First-principles data

When ZrO2 (Fm-3m) is measured, the band gap is 5.8 eV (cubic fluorite, indirect).
Task: estimate the MS2 result for cubic ZrO2 (Fm-3m).
Answer: calculated band gap 3.68 eV

Task: estimate the rev-vdW-DF2 result for an ultrathin sheet of Sn4SSeTe2.
Answer: calculated band gap 0.61 eV

As measured, unstrained SiO2 (amorphous, fused silica) has a band gap of 9.0 eV (298 K).
Task: estimate the r2SCAN meta-GGA result for α-cristobalite SiO2 (P41212, #92) (+2.25% shear, axes [110] and [001]).
Answer: calculated band gap 6.33 eV

Task: estimate the GW (G0W0@PBE) result for InGaSSe (P-6m2) (-3% uniaxial strain along [0001], other dimensions held).
Answer: calculated band gap 1.16 eV

Experiment gives Mg2Ge (Fm-3m) a band gap of 0.57 eV.
Q: What does PBE+rVV10L give for antifluorite Mg2Ge (Fm-3m, #225) (remark: doubtful: the gap is so narrow that the bands may be crossed or inverted)?
A: The calculated band gap is 0.10 eV.

Q: What does DFT-LDA give for ZrHfSrBaO6 (F-43m, #216) ((001)-plane biaxial strain: -2%)?
A: The calculated band gap is 3.22 eV.

Q: What does HSEsol give for an ultrathin sheet of BiMnSbTe4?
A: The calculated band gap is 1.04 eV.

Task: estimate the r2SCAN meta-GGA result for a sheet of SnO (+1.2% biaxial strain in its plane).
Answer: calculated band gap 3.42 eV

Task: estimate the DFT-LDA result for CdAl2O4 (Fd-3m) (on the lattice of CdGa2O4).
Answer: calculated band gap 2.25 eV

Q: What does HSE06 hybrid DFT give for Hf2N2O (Imm2, #44)?
A: The calculated band gap is 3.98 eV.

Q: What does r2SCAN meta-GGA give for Al2InAs3 (P3m1, #156)?
A: The calculated band gap is 1.37 eV.

Q: What does optB88-vdW give for InSb3Se3Te3 (Cm, #8)?
A: The calculated band gap is 0.27 eV.

Task: estimate the PBE0 result for NbVTa2O10 (Amm2, #38).
Answer: calculated band gap 3.95 eV

Measurements on unstrained In0.5Ga0.5P (alloy, F-43m) find a band gap of 1.9 eV (295 K).
Task: estimate the HSE06@PBE result for ordered In0.5Ga0.5P (Pmn21, #31) (-2.25% (001) biaxial strain, out-of-plane dimension fixed).
Answer: calculated band gap 1.83 eV

Q: What does DFT (PBEsol) give for ordered ScGe0.5Si0.5 (Amm2, #38) ((001)-plane biaxial strain: -0.5%)?
A: The calculated band gap is 0.00 eV.

As measured, Hf3N4 (cubic Th3P4 type, I-43d) has a band gap of 1.8 eV (nearly direct; spectroscopy combined with theory, soft X-ray spectroscopy).
Task: estimate the PBE0 result for Hf3N4 (I-43d).
Answer: calculated band gap 3.61 eV